TbZrNi2Sb2 (space group R3m)
functional: r²SCAN
volume: 20.1 Å³/atom

TiRu2Ge2 (space group P4/mmm)
functional: r²SCAN
density: 8.53 g/cm³
energy above competing phases: 143 meV/atom
cohesive energy: 5.48 eV/atom
states at Fermi level: 0.15 per eV per atom

Na2ThTe3 (space group C2/m)
functional: HSE06
calculated band gap: 2.28 eV

Zr2Si2AsTe (space group I4/mmm), (0 0 1) face
functional: r²SCAN
work function: 4.83 eV

ThSiTe (space group I4/mmm)
functional: r2SCAN+rVV10
density: 8.08 g/cm³
energy above competing phases: 12 meV/atom
cohesive energy: 5.61 eV/atom
states at Fermi level: 0.20 per eV per atom
experiment: ThSiTe (tetragonal, P4/nmm): density = 7.97 g/cm³ (powder, directly measured)

Sr2TiGeO6 (space group Fm-3m)
functional: r²SCAN
net magnetic moment: 0.00 μB/atom

wurtzite MgTe (space group P63mc)
functional: r2SCAN+rVV10
formation energy: -1.03 eV/atom
experiment: formation enthalpy = -208 kJ/mol (wurtzite (B4), 298 K)

CsBaInTe3 (space group Cmcm), compare: mixture
functional: RPBE
band gap in RPBE: 0.87 eV

CsPt4Zn2 (space group P4/mmm), (0 0 1) face
functional: GGA-PBE
work function: 1.37 eV

HfO2: polar orthorhombic HfO2 with 2 Si and 2 H added, and 2 Hf removed, structure 3813ba
functional: our DFT code (PBEsol)
energy from the start: -2.36 eV

1e15 cm⁻³ doped Al3GaAsSb3 of thickness 1.5 µm
functional: GGA-PBEsol
energy above the binaries: 33.8 meV per atom

ScZrPo2Te2 (space group P2/m), (0 0 1) face
functional: r2SCAN+rVV10
work function: 5.52 eV

LaTiSbO6 (space group P312)
functional: r²SCAN
formation energy: -2.84 eV/atom

Zr2PTe2 (space group R-3m)
functional: vdW-DF3-opt2
net magnetic moment: 0.00 μB/atom

Sn center in Al38Ga10N48
functional: HSE (32% exact exchange) with Kumagai-Oba charge correction
(+/−) depth: 0.790 eV
correlation energy U: -0.212 eV
optical ionisation energy: 2.21 eV

rutile FeF2 (space group P42/mnm)
functional: a learned potential, on slabs that it relaxed and DFT didn't
mean surface energy of the equilibrium shape, from slabs that a learned potential relaxed and DFT didn't: 0.73 J/m²
share of the equilibrium shape on its main form of face, from slabs that a learned potential relaxed and DFT didn't: 46 %
flatness of the equilibrium shape, from slabs that a learned potential relaxed and DFT didn't: 1.15
elongation of the equilibrium shape, from slabs that a learned potential relaxed and DFT didn't: 1
sphericity of the equilibrium shape, from slabs that a learned potential relaxed and DFT didn't: 0.95

WS2, doped with 10^20.4 cm⁻³ Ta, grown at 1100 °C with anion share 0.3 and 10^−3.5 bar of hydrogen, annealed at 425 °C
functional: VASP (PBEsol)
remark: hydrogen from H2 or its compound with the anion, whichever gives it the lower chemical potential
log10 of the holes per cm³: 20.40
log10 of the solubility per cm³: 20.97
supersaturation: -0.439 eV

WTeSe (space group P-3m1)
functional: r2SCAN+D4
net magnetic moment: 0.00 μB/atom

ThSnI6 (space group P21/m)
functional: r2SCAN+rVV10
net magnetic moment: 0.00 μB/atom

CaMgSi (space group Pnma)
functional: r²SCAN
density: 2.25 g/cm³
energy above competing phases: -90 meV/atom
cohesive energy: 3.33 eV/atom

NbN on six monolayers of AlN on GaN strained by −2.4%, with In in channel monolayer 2
functional: our DFT code (LDA)
remark: planes in order from the GaN
sheet density: 10.5 10¹²/cm²
mean barrier height: 1.95 eV
least buckling of a nitride plane: 0.59 Å
depth of the electron gas: 3.51 Å
subband splitting: 1.08 eV

OsB2 (space group P63/mmc)
functional: r²SCAN
calculated band gap: 0.00 eV
experiment: OsB2 (Pmmn): band gap = 0 eV (a metal, no gap)

Pb2ScSbO6 (space group Fm-3m)
functional: r2SCAN+rVV10, averaged at 300 K
mean hole mass: 0.74 mₑ

KVTeO6 (space group P3)
functional: r2SCAN+U
density: 3.88 g/cm³
energy above competing phases: 33 meV/atom